{"compound": "ZnSO4", "space_group": "P3121, trigonal", "expt.": "ZnSO4 (Pnma): volume = 11.48 Å³/atom (diffraction)", "method": "r²SCAN", "volume per atom [Å³/atom]": 13.1}
{"compound": "ScYS3", "space_group": "Pnma, orthorhombic", "method": "r²SCAN", "volume per atom [Å³/atom]": 21.3}
{"compound": "Ru4MnTi2Sc", "space_group": "I41/amd, tetragonal", "method": "r²SCAN", "volume per atom [Å³/atom]": 14.6}
{"compound": "SnGd3", "space_group": "Pm-3m, cubic", "method": "r²SCAN", "volume per atom [Å³/atom]": 29.1}
{"compound": "AlFe", "space_group": "I4/mmm, tetragonal", "expt.": "AlFe (Pm-3m): volume = 12.32 Å³/atom (diffraction)", "method": "r²SCAN", "volume per atom [Å³/atom]": 12.9}
{"compound": "CsH", "space_group": "Cmcm, orthorhombic", "expt.": "CsH (Fm-3m): volume = 32.40 Å³/atom (diffraction)", "method": "r²SCAN", "volume per atom [Å³/atom]": 29.5}
{"compound": "C2H9N5Cl2", "space_group": "P21/c, monoclinic", "expt.": "volume = 9.96 Å³/atom (298 K, diffraction)", "method": "r²SCAN+rVV10", "volume per atom [Å³/atom]": 9.6}
{"compound": "MgSeO3·H2O", "space_group": "Pmn21, orthorhombic", "method": "r²SCAN+rVV10", "volume per atom [Å³/atom]": 11.9}
{"compound": "Co3F8", "space_group": "Cmmm", "method": "r²SCAN", "volume per atom [Å³/atom]": 11.9}
{"compound": "Ni2ZrSi2", "space_group": "I4/mmm, tetragonal", "expt.": "volume = 13.61 Å³/atom (diffraction)", "method": "PBE", "volume per atom [Å³/atom]": 13.8}
{"compound": "GaYF6", "space_group": "P-31c, trigonal", "method": "PBE", "volume per atom [Å³/atom]": 15.2}
{"compound": "Co3Fe2", "space_group": "R-3m, rhombohedral", "method": "r²SCAN", "volume per atom [Å³/atom]": 11.3}
{"compound": "In3Cs2Br9", "space_group": "P321, trigonal", "method": "r²SCAN+rVV10", "volume per atom [Å³/atom]": 33.2}
{"compound": "Th4BC2", "space_group": "I4/mmm, tetragonal", "method": "r²SCAN", "volume per atom [Å³/atom]": 21.3}
{"compound": "NaCuTe", "space_group": "Pnma", "expt.": "NaCuTe (P4/nmm): volume = 22.73 Å³/atom (diffraction)", "method": "HSEsol", "volume per atom [Å³/atom]": 21.4}
{"compound": "Sm3SnC", "space_group": "Pm-3m", "method": "r²SCAN", "volume per atom [Å³/atom]": 25.3}
{"compound": "MoNbKO6", "space_group": "P21/m, monoclinic", "method": "r²SCAN", "volume per atom [Å³/atom]": 13.8}
{"compound": "Cs2HgCoCl6", "space_group": "Fm-3m", "method": "r²SCAN+rVV10", "volume per atom [Å³/atom]": 26.6}
{"compound": "TcMnBa2O6", "space_group": "P-6m2, hexagonal", "method": "r²SCAN+U", "volume per atom [Å³/atom]": 13.3}
{"compound": "Ac3SbS3", "space_group": "R3c, rhombohedral", "method": "r²SCAN+rVV10", "volume per atom [Å³/atom]": 28.7}
{"compound": "Zn2MnAs2", "space_group": "P-4m2, tetragonal", "method": "r²SCAN", "volume per atom [Å³/atom]": 20.3}
{"compound": "TiMn2Mg3O6", "space_group": "C2, monoclinic", "method": "r²SCAN+U", "volume per atom [Å³/atom]": 10.1}
{"compound": "YFe4Pt2", "space_group": "P42/mnm", "method": "r²SCAN", "volume per atom [Å³/atom]": 16.0}
{"compound": "CrFe4Sr3O12", "space_group": "C2, monoclinic", "method": "r²SCAN+U", "volume per atom [Å³/atom]": 14.6}